Calculations on the (010) face of orthorhombic Ga2InP3 (space group Imm2) (t_film = 11.8 Å) with DFT-PBEsol yield a specific surface energy of 0.83 J/m^2.
Calculations on Au (space group Fm-3m) with DFT-PBEsol yield a unit-cell parameter a of 4.081 Å, a calculated density of 19.25 g/cm³, an average nearest-neighbor distance ⟨d_NN⟩ of 2.885 Å and a smallest interatomic separation of 2.885 Å. In the lab, it shows a = 4.08 Å (fcc) and a density of 19.32 g/cm³ (ccp, 293 K).
With DFT-PBEsol, we obtain for the (100) face of tetragonal AlInAg2Se4 (space group I-4) (t_film = 15.0 Å) a VBM depth below vacuum of 5.77 eV.
Calculations on the (010) face of monoclinic GaAuO3 (space group Cc) (t_film = 18.8 Å) with HSE06@PBE yield a calculated E_g of 2.73 eV.
With PBE+D3(BJ), we obtain for the point defect Cr(Mo) in hexagonal WMoS4 (space group P-6m2) (1 out of 4) (remark: doubtful) a substitution energy of 0.79 eV.
Calculations on the (11-20) face of trigonal In2AsSb (space group P3m1) (t_film = 8.9 Å) with AM05 yield an electron affinity (EA) of 3.86 eV.
Calculations on the point defect Pd(Hf) in anatase hafnium(IV) oxide (space group I41/amd) (-0.5% biaxial strain in the (001) plane, 1/10 doping) with MACE-MPA-0+D3(BJ) (machine-learned potential) yield a substitution energy of 10.87 eV.
With DFT-PBE, we obtain for Co3Pt2Al (space group P2/m) a density of states within about 0.4 eV of the Fermi energy of 1.204 states/eV per atom, a spin polarisation near the Fermi level of -63.21 % and a largest atomic spin magnetic moment of 1.620 Bohr magnetons.
Calculations on the (100) surface of LaPd2Sb2 (space group P4/nmm) (9.3 Å film) with r²SCAN+rVV10 yield a density of states within about 0.2 eV of the Fermi energy of 0.516 states/eV per atom.
Calculations on Al4As3F3 (space group Cm) with DFT-PBE (remark: without LO-TO splitting) yield a highest optical phonon frequency at Γ of 638 1/cm.
Calculations on an isolated sheet of trigonal GeSSe (space group P3m1) (2L) with PET-OMat-S+D3(BJ) (machine-learned potential) yield a cleavage energy E_cl of 0.35 J/m^2.
With PBE+D3(BJ), we obtain for the (110) face of chalcopyrite copper aluminum selenide (space group I-42d) (t_film = 7.9 Å) a calculated E_g of 1.35 eV. As measured, bulk CuAlSe2 (I-42d) has a band gap of 2.7 eV.
Calculations on the (11-20) face of CuPt-ordered AlGaAs2 (space group R3m) (t_film = 4.0 Å) with HSE06@PBE yield a VBM depth below vacuum of 5.86 eV.
Calculations on the point defect Sb(W) in hexagonal NbMoW2S8 (space group P-6m2) (1 out of 6) with PET-OMat-S (machine-learned potential) (remark: doubtful: it includes the strain energy of another functional's geometry) yield a substitution energy of 4.91 eV.
With DFT-HSE06, we obtain for rhombohedral AlB3Sb3As (space group R3m) (remark: doubtful: it includes the strain energy of another functional's geometry) an AlB3Sb4–AlB3As4 mixing energy (P-43m endmembers as reference) of 38.95 meV atom⁻¹.
With HSE06@PBE, we obtain for the (0001) surface of β-Si3N4 (space group P63/m) (5.9 Å film) a calculated direct band gap of 3.639 eV. In the lab, bulk Si3N4 (Fd-3m) shows a band gap of 4.85 eV (powder, soft X-ray emission and absorption).